DFT results

- silicon(IV) sulfide, (110)-oriented film, ≈10 Å thick, S → Se substitution at the outermost S sites: DFT (LDA) computed direct band gap 2.099 eV
- Zn2Al5(0 0 1) (space group C2/m), 8.3 Å thick film: rev-vdW-DF2 E_vac − E_F 4.31 eV
- silver tin diselenide (space group R-3m), Ti(Sn) center, Ti doping level: 25%: rSCAN DOS within ~0.4 eV of E_F 0.278 states/eV per atom
- zirconium titanate (space group I-4m2): DFT-HSE06 computed direct band gap 3.903 eV; vs observed: ZrTiO4 (alloy, Pbcn): band gap 3.65 eV (diffuse reflectance at room temperature)
- PVO4(1 0 0) (space group I-4), 5.2 Å thick film: WC magnetization M 0.33 μ_B/atom
- BaSrRuSnO6 (space group I-4): SevenNet-0 (machine-learned potential) highest Gamma-point phonon wavenumber of the calculated cell 691.0 1/cm
- CsY, (10-10) film, about 8 Å thick: DFT-r2SCAN E_vac − E_F 2.27 eV
- Zr2GeSiO8 (space group P-4m2), Al substituting for Zr, 1 in 4: DFT-PBEsol total spin magnetic moment of the cell 1 μ_B, highest spin magnetic moment among all atomic sites 0.148 μ_B
- In2SeS (space group P-3m1), ultrathin sheet, thickness of 2 layers: PBE0 computed E_gap 2.59 eV
- Hf2SnSiO8 (space group Pm): SCAN (remark: doubtful: it includes the strain energy of another functional's geometry) formation energy from the elements -3.05 eV/atom
- W2SnMoS8 (space group Pmm2): GFN1-xTB (tight binding) computed E_gap 0.00 eV
- TaWC2 (space group P4/mmm): DFT-r2SCAN computed E_gap 0.00 eV